rock-salt ZrC in Fm-3m, O substituting for C, 1 in 16 by DFT (PBEsol) -> cell parameter a 4.662 Å, average bond length at the dopant site (6 nearest neighbors) 2.369 Å, volume change per atom -0.357 %
cotunnite (plumbous chloride) in Pnma, (100) surface plane, 15.1 Å thin film by HSE06@PBE -> calculated direct band gap 3.926 eV; vs expt.: bulk PbCl2 (orthorhombic, Pnma): band gap 4.88 eV (298 K)
Hg2In in I4/mmm, (100) surface, 3.7 Å film by DFT (PBEsol) -> specific surface energy 0.5 J/m2
C1 N2 V3 in P-3m1 by DFT-LDA -> DOS within ~0.2 eV of EF 0.685 states/eV per atom
SiC in R3m, Bi substituting for Si, under +2% of biaxial strain in the (111) plane, 1 in 16 by PBEsol+D3 -> calculated largest gap near EF 1.271 eV, calculated energy gap between occupied and unoccupied states 0.000 eV; vs expt.: undoped SiC (α, P63mc): band gap 3.02 eV (indirect)
zinc-blende SiGe in F-43m, (110) surface plane, 7.8 Å thick hydrogen-passivated film by r2SCAN+rVV10 -> electron affinity χ 3.3 eV
Ge1 O6 Si2 in C2, neutral Ge antisite on the Si site, 36-site supercell by DFT (PBEsol) -> mean radial shift ⟨Δr⟩ of the defect's first neighbours (negative if inward) 0.113 Å, largest displacement magnitude among host-lattice atoms 0.178 Å
LiS (dilithium disulfide) in P-62m by r2SCAN meta-GGA (remark: doubtful: it includes the strain energy of another functional's geometry) -> enthalpy of formation -1.1 eV per atom
N3 Ti2 Zr1 in Immm by DFT (PBE) (remark: without LO-TO splitting) -> highest phonon wavenumber at q = 0 (without LO–TO splitting) 559 cm⁻¹
Al1 In1 P2 in P-4m2, (100) surface plane, 6.0 Å thin film by HSE06@PBE -> electron affinity χ 4.6 eV
YTaO4 (yttrium orthotantalate) in P2_1 by DFT (PBE) -> calculated direct band gap 3.461 eV; vs expt.: YTaO4 (C2/c): band gap 5.0 eV (transmittance)
stishovite (silicon(IV) oxide) in P4_2/mnm, (110) surface plane, 9.0 Å thin film by HSE06 hybrid DFT -> ionisation energy 9.0 eV; vs expt.: SiO2 (amorphous): ionisation energy 9.4 eV
Hf1 Se4 Ti1 in P2_1/m, (010) surface plane, 7.7 Å thin film by DFT (PBE) -> ionisation energy 6.0 eV
In1 N2 Sc1 in P3m1, substitutional Pb impurity at the In site (site 1 of 3), 1/9 substitution by DFT-LDA (remark: doubtful) -> M_tot per cell 0.001 μ_B, maximum site-projected spin moment 0.000 μ_B
ilmenite magnesium metastannate by HSE06 hybrid DFT -> calculated direct band gap 4.361 eV
BiSb3Se2Te4 in Cm, Pb substituting for Sb (site 3 of 3), 1 in 9 by PBE+D3(BJ) -> cell parameter a 7.306 Å, b 4.211 Å, c-axis length 19.77 Å, average bond length at the dopant site (6 nearest neighbors) 3.158 Å, volume change per atom 0.260 %
chalcopyrite copper indium selenide in I-42d, (110) surface plane, 8.3 Å thin film by PBE+D3(BJ) (remark: doubtful: it includes the strain energy of another functional's geometry) -> specific surface energy 0.5 J/m2
Al3 Nb1 Ti2 in P-3m1 by MACE-MPA-0 (machine-learned potential) -> lowest zone-centre optic mode frequency (negative when imaginary) 80.31 cm⁻¹
Ge2 Se1 Te1 in Cm, (010) surface plane, 6.1 Å thin film by DFT (PBEsol) -> electron affinity χ 4.3 eV
Pd3 Pt1 S4 Se4 in P-1 by DFT (PBEsol) -> V/N 21 Å³/atom
Ga3AsSb2 in P3m1, neutral As-on-Sb antisite (site 1 of 2), under +3% of biaxial strain in the (0001) plane ({111} on the underlying cubic axes), 24-atom cell by rSCAN (remark: doubtful) -> DOS within ~0.4 eV of EF 0.036 states/eV per atom
Al1 In1 O3 in P6_3/mmc, neutral vacant O site (4-fold site), 40-site supercell by B3LYP (remark: doubtful) -> calculated largest gap near EF 2.195 eV
oP10-iron tetraboride, (010) surface plane, 7.9 Å thin film by DFT (PBEsol) -> DOS within ~0.2 eV of EF 0.324 states/eV per atom, degree of spin polarisation around EF -16.36 %, maximum site-projected spin moment 0.472 μ_B
CoAl (cobalt monoaluminide) in P-3m1 by DFT-LDA -> DOS within ~0.4 eV of EF 0.858 states/eV per atom, degree of spin polarisation around EF -47.42 %, maximum site-projected spin moment 1.812 μ_B
As1 Ga1 In3 N3 in Cm, substitutional S impurity at the N site (site 1 of 3), +1% biaxial strain in the (11-20) plane (indexed on the ordered cell), 8.33% S doping by DFT (PBEsol) -> cell parameter a 6.245 Å, b 3.654 Å, c-axis length 12.43 Å, average bond length at the dopant site (4 nearest neighbors) 2.499 Å, volume change per atom 3.653 %
Cl4 Co1 Li2 in Cmmm, substitutional Cu impurity at the Co site, 1/4 substitution by DFT (PBE) (remark: doubtful) -> ΔE_sub 0.3 eV
C2 Ru1 in Pmmn, (100) surface plane, 5.1 Å thin film by optB88-vdW (remark: doubtful: the cells may differ in a second way, such as a distortion that only some of them made, so their differences needn't come from the stated change) -> electron work function 4.8 eV
Pb3SSeTe in P3m1, (11-20) surface, 6.5 Å film by HSE06@PBE -> calculated direct band gap 1.229 eV
B2 N1 P1 in R3m by PET-OMAD-S (machine-learned potential) -> enthalpy of formation -0.4 eV per atom
Ba2 O6 Pb1 Ti1 in Fm-3m, substitutional Y impurity at the Ba site, 1/6 substitution by DFT (PBEsol) (remark: doubtful: the result may have an error that comes from the set-up or the analysis) -> average bond length at the dopant site (12 nearest neighbors) 2.831 Å
orthorhombic magnesium silicon nitride in Pna2_1, (010) surface plane, 12.9 Å thin film by DFT (PBEsol) -> mean NN distance 1.801 Å, slab thickness d between the centres of the outermost atoms 11.71 Å, separation of the closest pair of atoms 1.644 Å
ScAlO3 (scandium orthoaluminate) in R-3 by DFT-LDA -> cell parameter a 4.998 Å, c-axis length 13.57 Å